Computed values

With PET-OMAD-S (machine-learned potential), we obtain for ScCu2Ga [Fm-3m, no. 225] (in the unit cell of ScNi2Ga) a longitudinal speed of sound in a polycrystal of 5.290 km/s, a transverse speed of sound in a polycrystal of 2.549 km/s and an elastic Debye temperature of 360.7 K.
Calculations on IrPd [P4/mmm, no. 123] with DFT (PBEsol) yield a longitudinal speed of sound in a polycrystal of 5.206 km/s, a transverse speed of sound in a polycrystal of 2.767 km/s and an elastic Debye temperature of 379.8 K.
Calculations on InAlN2 [R3m, no. 160] (+3% (0001) biaxial strain) with DFT (PBEsol) yield a longitudinal speed of sound in a polycrystal of 6.660 km/s, a transverse speed of sound in a polycrystal of 3.737 km/s and an elastic Debye temperature of 520.2 K.
With EAM (force field), we obtain for TaW7 [Im-3m, no. 229] a longitudinal speed of sound in a polycrystal of 5.054 km/s, a transverse speed of sound in a polycrystal of 2.755 km/s and an elastic Debye temperature of 362.7 K.
Calculations on B2 CoAl [Pm-3m] (at 6 GPa) with PET-OMAD-S (machine-learned potential) yield a longitudinal speed of sound in a polycrystal of 7.568 km/s, a transverse speed of sound in a polycrystal of 4.395 km/s and an elastic Debye temperature of 655.0 K. When CoAl (Pm-3m) at ambient pressure is measured, the Debye temperature is 630 K (calorimetric, adiabatic low-temperature calorimetry).
Calculations on half-Heusler TiNiGe [F-43m, no. 216] with PET-OMAD-S (machine-learned potential) yield a longitudinal speed of sound in a polycrystal of 6.173 km/s, a transverse speed of sound in a polycrystal of 3.486 km/s and an elastic Debye temperature of 472.5 K.
Calculations on sphalerite zinc telluride (under 3 GPa) with PET-OMAD-S (machine-learned potential) yield a longitudinal speed of sound in a polycrystal of 3.955 km/s, a transverse speed of sound in a polycrystal of 1.962 km/s and an elastic Debye temperature of 219.8 K. Experiment gives ZnTe (F-43m) at ambient pressure a longitudinal speed of sound of 3.8 km/s (298 K). Experiment gives ZnTe (zinc blende, F-43m) at ambient pressure a Debye temperature of 215 K (effective value from Lamb-Mössbauer factor, 67Zn Mössbauer recoil-free fraction).
With DFT (PBEsol), we obtain for ε-FeSi [P213] (at 16 GPa) a longitudinal speed of sound in a polycrystal of 8.974 km/s, a transverse speed of sound in a polycrystal of 5.138 km/s and an elastic Debye temperature of 786.5 K. In the lab, FeSi (P213) at ambient pressure shows a Debye temperature of 515 K (calorimetric).
Calculations on Al4As3P [P-43m, no. 215] with PET-OMAD-S (machine-learned potential) yield a longitudinal speed of sound in a polycrystal of 5.955 km/s, a transverse speed of sound in a polycrystal of 3.307 km/s and an elastic Debye temperature of 389.9 K.
Calculations on PtCu2 [Fd-3m] with PET-OMAD-S (machine-learned potential) yield a longitudinal speed of sound in a polycrystal of 4.459 km/s, a transverse speed of sound in a polycrystal of 2.095 km/s and an elastic Debye temperature of 303.3 K.
With DFT (PBEsol), we obtain for B3Sb2As [Imm2, no. 44] a longitudinal speed of sound in a polycrystal of 6.423 km/s, a transverse speed of sound in a polycrystal of 4.037 km/s and an elastic Debye temperature of 520.7 K.
Calculations on GaB3As4 [P-43m] with PET-OMAD-S (machine-learned potential) yield a longitudinal speed of sound in a polycrystal of 6.332 km/s, a transverse speed of sound in a polycrystal of 3.787 km/s and an elastic Debye temperature of 498.2 K.
Calculations on rock-salt NaF [Fm-3m] with DFT (PBE) yield a longitudinal speed of sound in a polycrystal of 5.623 km/s, a transverse speed of sound in a polycrystal of 3.323 km/s and an elastic Debye temperature of 464.8 K. In experiments on NaF (Fm-3m), the longitudinal speed of sound is 5.66 km/s (rock salt, polycrystal), the transverse speed of sound is 3.33 km/s (cubic, single crystal, 298 K) and the Debye temperature is 492 K (from elastic constants at 4.2 K).
Calculations on rock salt lithium bromide with DFT (PBEsol) yield a longitudinal speed of sound in a polycrystal of 3.868 km/s, a transverse speed of sound in a polycrystal of 2.291 km/s and an elastic Debye temperature of 279.3 K. Measurements on it find a longitudinal speed of sound of 3.621 km/s (isotropic speed), a transverse speed of sound of 2.059 km/s (rock salt, 300 K, Hill average of single-crystal elastic constants, ultrasonic pulse) and a Debye temperature of 340 K.
Calculations on Cu4Br3Cl [P-43m, no. 215] with GFN1-xTB (tight binding) yield a longitudinal speed of sound in a polycrystal of 3.834 km/s, a transverse speed of sound in a polycrystal of 1.585 km/s and an elastic Debye temperature of 186.4 K.
Calculations on lithia (Li2O) [Fm-3m, no. 225] (under 10 GPa) with PET-OMAD-S (machine-learned potential) yield a longitudinal speed of sound in a polycrystal of 10.04 km/s, a transverse speed of sound in a polycrystal of 6.120 km/s and an elastic Debye temperature of 1041 K.
With PET-OMAD-S (machine-learned potential), we obtain for pyrite-type platinum diarsenide a longitudinal speed of sound in a polycrystal of 4.797 km/s, a transverse speed of sound in a polycrystal of 2.687 km/s and an elastic Debye temperature of 340.3 K. Experimentally, it has a Debye temperature of 325 K (approximate).
Calculations on rock salt niobium(IV) carbide [Fm-3m, no. 225] with PET-OMAD-S (machine-learned potential) yield a longitudinal speed of sound in a polycrystal of 7.492 km/s, a transverse speed of sound in a polycrystal of 4.118 km/s and an elastic Debye temperature of 613.9 K. Measurements on it find a Debye temperature of 790 K (calorimetric, T³ term of the low-temperature heat capacity).
With PET-OMAD-S (machine-learned potential), we obtain for zinc blende indium(III) phosphide [F-43m, no. 216] (under 2 GPa) a longitudinal speed of sound in a polycrystal of 4.872 km/s, a transverse speed of sound in a polycrystal of 2.516 km/s and an elastic Debye temperature of 288.1 K. In the lab, InP (F-43m) at ambient pressure shows a longitudinal speed of sound of 5.13 km/s and a transverse speed of sound of 3.1 km/s. In the lab, InP (zincblende, F-43m) at ambient pressure shows a Debye temperature of 321 K (300 K).
Calculations on vacancy-ordered double perovskite cesium hexaiodoplatinate with PET-MAD-S 1.6 (machine-learned potential) yield a longitudinal speed of sound in a polycrystal of 1.793 km/s, a transverse speed of sound in a polycrystal of 1.049 km/s and an elastic Debye temperature of 99.33 K.
With DFT (PBEsol), we obtain for w-boron nitride (-1.2% (10-10) biaxial strain) a longitudinal speed of sound in a polycrystal of 16.35 km/s, a transverse speed of sound in a polycrystal of 10.63 km/s and an elastic Debye temperature of 1937 K. In the lab, unstrained BN (w-BN (wurtzite), P63mc) shows a Debye temperature of 1460 K. In the lab, unstrained BN (wurtzite, P63mc) shows a longitudinal speed of sound of 16000 m/s (orientational average, inelastic X-ray scattering) and a transverse speed of sound of 11450 m/s, or 11.45 km/s (orientational average, inelastic X-ray scattering).
Calculations on B2PSb [R3m, no. 160] (-1.5% axial strain in the [0001] direction) with DFT (PBEsol) yield a longitudinal speed of sound in a polycrystal of 7.512 km/s, a transverse speed of sound in a polycrystal of 4.703 km/s and an elastic Debye temperature of 633.1 K.
With PET-OMAD-S (machine-learned potential), we obtain for VZn3 [Pm-3m, no. 221] (under 4 GPa) a longitudinal speed of sound in a polycrystal of 5.484 km/s, a transverse speed of sound in a polycrystal of 3.025 km/s and an elastic Debye temperature of 428.0 K.
With PET-OMAD-S (machine-learned potential), we obtain for face-centered cubic metallic lead (under 1 GPa) a longitudinal speed of sound in a polycrystal of 2.183 km/s, a transverse speed of sound in a polycrystal of 0.876 km/s and an elastic Debye temperature of 95.78 K. As measured, Pb (Fm-3m) at ambient pressure has a transverse speed of sound of 690 m/s (298 K, rolled) and a Debye temperature of 105 K (compiled low-temperature limit). As measured, Pb (fcc, Fm-3m) at ambient pressure has a longitudinal speed of sound of 2219 m/s (polycrystal).